DFT results

Crystal & Space group & System & Method & Remark & Result & expt. \\
\hline
NbRh & Pmma, no. 51 & [010] axis strained uniaxially by +1% & CHGNet 0.3.0 (machine-learned potential) & - & mean atomic volume 16.2 Å³ per atom & unstrained NbRh (Pmma): volume = 15.25 Å³/atom (diffraction) \\
CuInW$_{2}$O$_{8}$ & C2/c, no. 15 & shear strain of +2.25% between the [001] and [010] directions & DFT (PBEsol) & doubtful & CBM effective mass 1.12 m₀ & - \\
NaFeNb$_{2}$O$_{6}$ & P4/mmm, no. 123 & at a pressure of 10 GPa & DFT (PBEsol) & - & net spin moment 0.33 μB per atom & - \\
TiW4 & Fmmm & +1.6% biaxial strain in the (001) plane & PET-OMat-S (machine-learned potential) & - & total energy per atom referenced to zero strain 9.998 meV atom⁻¹; average in-plane stress (tensile positive) 6.000 GPa & - \\
InGa$_{3}$N$_{3}$As & P3m1, no. 156 & - & PET-OMAD-S (machine-learned potential) & - & lowest zone-center optical phonon frequency (negative if imaginary) 60.65 1/cm & - \\
hexagonal CdSe & - & - & DFT (PBEsol) & without LO-TO splitting & maximum zone-center phonon frequency (no LO-TO splitting) 186 1/cm & - \\
LuYOsCu & F$\bar{4}$3m, no. 216 & - & DFT (PBEsol) & - & DOS within ~0.2 eV of E$_{F}$ 0.521 states/eV per atom; average Fermi velocity 5.754 10⁵ m/s; arithmetic mean of the Voigt and Reuss shear moduli 50.49 GPa; aggregate Young's modulus Y (VRH) 132.7 GPa; c$_{11}$ 171.6 GPa; c$_{12}$ 92.21 GPa & - \\
NaSr2O6Br & Fm-3m & - & DFT (PBEsol) & without LO-TO splitting & maximum zone-center phonon frequency (no LO-TO splitting) 714 1/cm & - \\
RhCuAl$_{3}$ & P$\bar{3}$m1, no. 164 & - & SevenNet-l3i5 (machine-learned potential) & without LO-TO splitting & maximum zone-center phonon frequency (no LO-TO splitting) 367 1/cm & - \\
ZrTi$_{3}$N$_{4}$ & R$\bar{3}$m, no. 166 & (0001) biaxial strain, ε = -1.5% & DFT-LDA & - & calculated band gap 0.00 eV & - \\
NaLiBa$_{2}$Sb$_{2}$ & P$\bar{6}$2m, no. 189 & - & DFT (PBEsol) & - & hole effective mass m$_{h}$* harmonically averaged over directions 0.217 m₀ & - \\
M'-YTaO$_{4}$ & - & - & r2SCAN meta-GGA & - & calculated E$_{g}$ (direct) 4.977 eV & YTaO4 (C2/c): band gap = 5.0 eV (transmittance) \\
Fe$_{5}$CdO$_{8}$ & I$\bar{4}$m2, no. 119 & - & r2SCAN meta-GGA & - & net spin moment 0.30 μB per atom & - \\
LaAlTa$_{2}$O$_{8}$ & C2, no. 5 & (100) biaxial strain, ε = +1% & DFT (PBE) & - & longest Ta bond length in the first coordination shell 2.072 Å; ε$_{⊥}$ (normal to the (100) plane) -0.421 % & - \\
TaWS$_{2}$Se$_{2}$ & P3m1, no. 156 & - & PBE+D3(BJ) & - & mean atomic volume 19.3 Å³ per atom & - \\
PtAg & P4/mmm, no. 123 & - & PET-OMAD-S (machine-learned potential) & - & c$_{44}$ 61.91 GPa & - \\
Ge$_{3}$Si & P$\bar{3}$m1, no. 164 & (11$\bar{2}$0) biaxial strain, ε = +1% & DFT-LDA & - & mean atomic volume 21.9 Å³ per atom & - \\
PrTiO$_{2}$S & P4/mmm, no. 123 & - & DFT (PBE) & not the ground state & ρ 5.540 g/cm^3; mean nearest-neighbour distance 2.233 Å; unit cell dimension a 3.970 Å; c lattice constant 4.809 Å; average distance from the Pr site to its 12 nearest neighbors 3.014 Å & - \\
CuBiNF & P3m1 & - & WC & - & c$_{44}$ -44.93 GPa & - \\
In2PSb & R3m & -2% biaxial strain in the (0001) plane & r2SCAN meta-GGA & - & DOS within ~0.2 eV of E$_{F}$ 0.031 states/eV per atom & - \\
W$_{3}$C & Pnma, no. 62 & - & WC & doubtful: it includes the strain energy of another functional's geometry & E$_{f}$ 0.09 eV atom⁻¹ & - \\
AuSbS$_{2}$ & P4mm, no. 99 & [110] axis strained uniaxially by +2.4% & DFT-LDA & - & DOS within ~0.2 eV of E$_{F}$ 0.233 states/eV per atom; average Fermi velocity 10.44 10⁵ m/s & - \\
MgPb3 & Pm-3m & on the lattice of MgIn3 & DFT (PBEsol) & - & lowest zone-center optical phonon frequency (negative if imaginary) 56.40 1/cm & - \\
Sr$_{2}$ZrNbO$_{6}$ & P4/mmm, no. 123 & - & AM05 & - & DOS within ~0.2 eV of E$_{F}$ 0.196 states/eV per atom & - \\